First-principles data

A two-dimensional (2D) nanosheet of Pb1 Se1 in Cmcm (2 ML) was studied in PBE, where its E_vac − E_VBM equals 4.33 eV.
The (10-10) surface of CsCdBr3 in P63/mmc (19.8 Å film) was studied in PBEsol, where its E_vac − E_VBM equals 5.75 eV.
K2 O2 Pd1(0 1 0) surface in Immm (slab thickness = 5.3 Å) was studied in PBEsol, where its E_vac − E_VBM equals 1.57 eV.
Within PBE, a two-dimensional (2D) nanosheet of S6 Sn2 Zr1 is found to have an E_vac − E_VBM of 6.86 eV.
A two-dimensional (2D) nanosheet of Cl2 La1 N2 Nb1 in R3m (layer number N = 1) was studied in optB88-vdW (remark: doubtful), where its E_vac − E_VBM equals 7.29 eV.
NaCl-type MgTe(0 0 1) surface (slab thickness = 9.0 Å) was studied in r2SCAN, where its E_vac − E_VBM equals 5.27 eV.
In experiments on SiO2 (amorphous), the ionisation energy is 9.4 eV. rutile-type SiO2(0 0 1) surface (slab thickness = 4.0 Å) was studied in r2SCAN, where its E_vac − E_VBM equals 7.25 eV.
A two-dimensional (2D) nanosheet of Ge1 P2 Si1 in Cm (2 ML) was studied in PBE+D3 (remark: doubtful), where its E_vac − E_VBM equals 4.76 eV.
Within LDA, Co1 S1 Sb1(0 0 1) surface in P213 (slab thickness = 5.8 Å) is found to have an E_vac − E_VBM of 4.58 eV.
Within PBE+D3(BJ), a two-dimensional (2D) nanosheet of Bi1 Sb3 Se4 Te2 in Pm (2 ML) is found to have an E_vac − E_VBM of 5.16 eV.
Within PBE, a two-dimensional (2D) nanosheet of In8 S3 Se5 is found to have an E_vac − E_VBM of 6.05 eV.
Within HSE06@PBE, a two-dimensional (2D) nanosheet of Bi1 Sb1 Se1 Te2 in R3m (2 ML) (remark: doubtful) is found to have an E_vac − E_VBM of 4.91 eV.
Within optB88-vdW, a sheet of W2S3Se in Cm (2 layers) (remark: doubtful) is found to have an E_vac − E_VBM of 4.82 eV.
Experiment gives WS2 (R3m) an ionisation energy of 5.74 eV (film, 1 layer). Within PBEsol, a two-dimensional (2D) nanosheet of 2H-WS2 (layer number N = 1) is found to have an E_vac − E_VBM of 5.77 eV.
Experimentally, Bi2 O2 Se1 (I4/mmm) has an ionisation energy of 5.1 eV (n-type, valence band level). Within HSEsol, Bi2 O2 Se1(1 0 1) surface in I4/mmm (slab thickness = 7.5 Å) is found to have an E_vac − E_VBM of 5.38 eV.
Within HSE06@PBE, the (100) surface of HfO2 in P42/nmc (8.9 Å film) is found to have an E_vac − E_VBM of 6.25 eV.
Within PBEsol, tetragonal GeO2(0 0 1) surface (slab thickness = 4.3 Å) is found to have an E_vac − E_VBM of 6.88 eV.
As measured, the (111) surface of Cu2O (Pn-3m) has an ionisation energy of 5.78 eV ((111) face, 90 K, 6 eV laser photoemission). cuprite Cu2O(1 1 1) surface (slab thickness = 7.3 Å) was studied in PBEsol, where its E_vac − E_VBM equals 4.89 eV.
Experimentally, the (001) surface of TiO2 (P42/mnm) has an ionisation energy of 7.36 eV (single crystal, (001) face, photoelectron spectroscopy). Within PBE, rutile TiO2(0 0 1) surface (slab thickness = 4.4 Å) is found to have an E_vac − E_VBM of 5.26 eV.
Pb2 S1 Se1(11-20) surface in R-3m (slab thickness = 8.6 Å) was studied in PBE, where its E_vac − E_VBM equals 4.69 eV.
A film with its surfaces parallel to the (0001) planes of Ca1 Mg2 Sb2 (thickness ≈ 8 Å, Cd substituted for the outermost Mg) was studied in PBEsol, where its E_vac − E_VBM equals 4.16 eV.
Within PBEsol, the (100) surface of NaCuSe in P4/nmm (6.0 Å film) is found to have an E_vac − E_VBM of 3.48 eV.
Within PBE, a sheet of BN in Fmm2 (4 layers) is found to have an E_vac − E_VBM of 5.70 eV.
Within r2SCAN+D3(BJ), a two-dimensional (2D) nanosheet of As2 S1 Se2 in Cm (2 ML) (remark: doubtful) is found to have an E_vac − E_VBM of 5.30 eV.
Within PBEsol, a sheet of Mo3S4Se2 is found to have an E_vac − E_VBM of 5.72 eV.
The (11-20) surface of In2NAs in R3m (3.9 Å film) was studied in PBEsol, where its E_vac − E_VBM equals 5.26 eV.
Within HSE06+D3(BJ), a film with its surfaces parallel to the (11-20) planes of As1 Sb1 Si1 Zn1 (≈8-Å-thick layer with the outermost As substituted by Bi, indices in the ordered crystal's lattice basis) is found to have an E_vac − E_VBM of 4.73 eV.
Within PBEsol0, a two-dimensional (2D) nanosheet of Mo1 S6 W2 is found to have an E_vac − E_VBM of 6.59 eV.
Within r2SCAN, C1 F1 K1 O3 Sr1(11-20) surface in P-6m2 (slab thickness = 7.8 Å) is found to have an E_vac − E_VBM of 5.67 eV.
A film with its surfaces parallel to the (110) planes of Li1 N1 Zn1 (thickness ≈ 10 Å, In substituted for the outermost Li) was studied in rSCAN, where its E_vac − E_VBM equals 4.38 eV.
A two-dimensional (2D) nanosheet of Janus PtSSe (2 ML) was studied in LDA (remark: doubtful), where its E_vac − E_VBM equals 5.93 eV.
Within LDA, Cd1 Se5 Zn4(11-20) surface in R3m (slab thickness = 8.1 Å) is found to have an E_vac − E_VBM of 5.76 eV.